First-principles data

HSE06, on the structure from r²SCAN+U run on FeV2O6 [C2/m] finished: electronic contribution to the relative permittivity at the HSE06 level = 5.08
DFT-PBEsol run on Hf2ZnN [P63/mmc] finished: phonon contribution to the resistivity at room temperature along the best-conducting axis = 32.01 micro-ohm cm, ratio of the resistivity along the least conductive direction to that along the most conductive = 1.98, phonon-limited electrical resistivity at 77 K from the Ziman formula = 7.76 micro-ohm cm, temperature coefficient of the phonon-limited resistivity at room temperature = 0.358 % per K, Drude transport lifetime τtr at room temperature = 8.3 fs, Drude plasma frequency ωp from PBEsol = 3.92 eV
DFT-r2SCAN run on KTbGeS4 [P21] finished: volume = 25.6 Å^3/atom [lab value: volume 25.19 Å³/atom (298 K, diffraction)]
HSEsol run on MgZn3Se4 [I-42m] finished: volume = 23.2 Å^3/atom
a fit to the RPA's screening (on r²SCAN's bands) run on ZnBe3Te4 [P-43m] finished: inverse screening length = 1.20 Å⁻¹
DFT-r2SCAN run on CuMg2GaSe4 [I-4] finished: r2SCAN-calculated ε_inf = 5.96
r²SCAN+U run on VSbO5 [C2/c] finished: density ρ = 4.35 g/cm³, decomposition energy ΔEd (compound minus competing phases) = -34 meV atom⁻¹
r²SCAN+rVV10 run on MgPd2Si [Cmcm] finished: volume = 15.1 Å^3/atom
DFT-r2SCAN run on La3RhSn [Pnma] finished: calculated bandgap = 0.00 eV
r²SCAN+rVV10 run on NaCd2 [P6/mmm], (10-12) surface finished: surface energy per unit area = 0.55 J m-2
DFT-r2SCAN run on Sc4GeS3 [I4/mmm] finished: electrical resistivity of a square nanowire 8 nm wide at room temperature (r2SCAN, with any SOC correction) = 35.4 micro-ohm cm, τ_Drude (300 K, r2SCAN, SOC-corrected where applicable) = 10.6 fs, phonon contribution to the resistivity at 77 K from Ziman's formula with the r2SCAN functional and any spin-orbit coupling (SOC) correction = 2.43 micro-ohm cm, r2SCAN plasma energy including any spin-orbit correction = 4.59 eV, relative increase in electron-phonon resistivity with temperature at room temperature in r²SCAN (spin-orbit correction included, if any) = 0.383 % per K, r2SCAN electrical resistivity anisotropy ratio (max/min, including any SOC correction) = 1.03
DFT-r2SCAN run on Rh8Zn5B4 [Cmmm], (310)-oriented surface finished: surface energy per unit area = 1.89 J m-2
DFT-r2SCAN run on Ta4FeGe [P4/nbm] finished: density ρ = 14.49 g/cm³, decomposition energy ΔEd (compound minus competing phases) = -3 meV atom⁻¹, cohesion energy = 6.98 eV/atom, Fermi-level density of states = 0.63 per eV per atom
DFT-r2SCAN run on DyCu3Mn4O12 [Im-3] finished: volume = 9.4 Å^3/atom
r²SCAN+rVV10 run on CsNaF2 [P4/nmm] finished: volume = 19.1 Å^3/atom
r²SCAN, with independent particles run on LuIn2Sn [P4/mmm] finished: film extinction coefficient at 365 nm = 3.17, film RI at 365 nm = 1.64
DFT-r2SCAN run on CoNi4Be [P4/mmm], (102)-oriented surface finished: vacuum work function = 4.75 eV
r²SCAN+rVV10 run on La3Sb2S [Fddd] finished: volume = 31.5 Å^3/atom
DFT-r2SCAN run on LaGe [Pnma], spin-orbit: if heavy finished: electrical resistivity of a square nanowire 8 nm wide at room temperature (r2SCAN, with any SOC correction) = 63.1 micro-ohm cm
DFT-HSE06 run on TmBi2O4Cl [P4/mmm] (remark: 4f levels left out) finished: calculated bandgap = 2.44 eV
PBEsol, for the best-conducting or the mean polarisation run on HfPdCuIn [F-43m], wavelength: 555, thickness: 200 finished: photon energy at which the interband ε2 reaches 1 for the best-conducting or the mean polarization = 0.32 eV
r²SCAN+rVV10 run on Hg4In5Te [R-3m] finished: intermediate-to-maximum principal plasma frequency ratio = 1, flat-surface absorptance averaged over the solar spectrum = 21 %, visible light transmittance of a film 10 nm thick = 19 %, plasmonic quality factor −ε1/ε2 at 633 nm = 0.95, R at 633 nm = 76 %, absolute reflectance anisotropy between polarizations at 633 nm = 2 points
r²SCAN+rVV10 run on La3Mg7In4 [C2/m] finished: magnetic moment = 0.00 μB/atom
DFT-r2SCAN run on UNbC2 [R-3m] finished: TD-DFT optical penetration depth δp at λ = 30.4 nm = 9.9 nm, TD-DFT optical penetration depth δp at λ = 58.4 nm = 7.6 nm, reflectance at a wavelength of 30.4 nm from time-dependent density functional theory = 2.5 %, reflectance at a wavelength of 58.4 nm from time-dependent density functional theory = 15.8 %
DFT-r2SCAN run on Ti6CrCo5 [Cmmm] finished: ΔEf = -0.32 eV/atom
DFT-r2SCAN run on Ca2RhCu3 [R-3m] finished: volume = 16.8 Å^3/atom
DFT-PBEsol run on MoO(PO4) [Cc], temperature: 300 finished: relative contribution of four-phonon processes to the scattering of heat-carrying modes at room temperature, from the Boltzmann transport equation with the PBEsol functional = 23.2 %, Λ50 (PBEsol phonon BTE, 300 K) = 18.1 nm
DFT-HSE06 run on Ag3ScCl6 [R-3] finished: calculated bandgap = 4.37 eV
DFT-r2SCAN run on Ba4GaSn3 [Pmm2] (remark: the magnetic order is undecided) finished: maximum local magnetic moment = 0.10 Bohr magnetons, spontaneous magnetization = 0.02 T, magnitude of the spin polarisation of the Fermi-level density of states = 44 %
r²SCAN+rVV10, for the best-conducting or the mean polarisation run on Ta3Mo3N4 [P4mm] (remark: above a zero of ε1 at 2.35 eV that is too damped to count) finished: lowest plasmon resonance energy (max-conductivity or avg. polarization) = 15.59 eV
Boltzmann equation in r²SCAN+rVV10 run on InSiAs [Imm2] finished: off-diagonal fraction κOD/κL at room temperature (BTE, r2SCAN) = 0.23 %, r2SCAN Boltzmann-transport lattice thermal conductivity anisotropy (highest/lowest direction) at room temperature = 1.55, lattice thermal conductivity along the least conductive direction at room temperature (BTE, r2SCAN) = 14.40 W/m·K, average frequency-normalised phonon linewidth at room temperature (Boltzmann transport, r2SCAN) = 0.56 %, direction-averaged lattice thermal conductivity κL at room temperature from dispersion-corrected r2SCAN = 17.9 W/m·K
a thermal average over PBEsol's bands (fitted to HSE06's, with spin-orbit coupling) run on Bi2OS2 [P4/nmm] finished: m*_cond (electrons, HSE06 bands) = 0.164 m_e